Simulation summary

- ScNb2O6 (P21/c, monoclinic): r²SCAN formation energy per atom -3.12 eV/atom
- YBiSeS2 (R3m, rhombohedral): rev-vdW-DF2 calculated band-gap energy 1.09 eV
- ZnGa3Ge2As3Te (P-3m1, trigonal), (0001) surface plane: r2SCAN+rVV10 specific surface energy 0.20 J m-2
- BaY2PdO5 (P4/mbm): r2SCAN+rVV10 mean atomic volume 13.7 Å³ per atom; vs experiment: volume 13.78 Å³/atom (diffraction)
- Na3VSe4 (I-42d): HSE06 calculated band-gap energy 1.86 eV
- Zr2NbSi2 (C2/m, monoclinic): r²SCAN magnetization M 0.00 μB/atom
- Se2S (C2, monoclinic): a learned potential, on slabs that it relaxed and DFT didn't Wulff-averaged surface energy from slabs optimized by a machine learning interatomic potential without DFT relaxation 0.23 J m-2, surface area share of the dominant form in the equilibrium morphology (slabs relaxed by ML potential, not DFT) 30 %, flatness of the equilibrium crystal shape from slabs relaxed with a machine-learning potential rather than DFT 1.05, elongation of the Wulff construction from slabs optimized with a machine learning interatomic potential but not with DFT 1.54, equilibrium morphology sphericity (slabs optimised by ML potential, not by DFT) 0.91
- Ca6IrGa2 (P-62m, hexagonal): r²SCAN mean atomic volume 27.9 Å³ per atom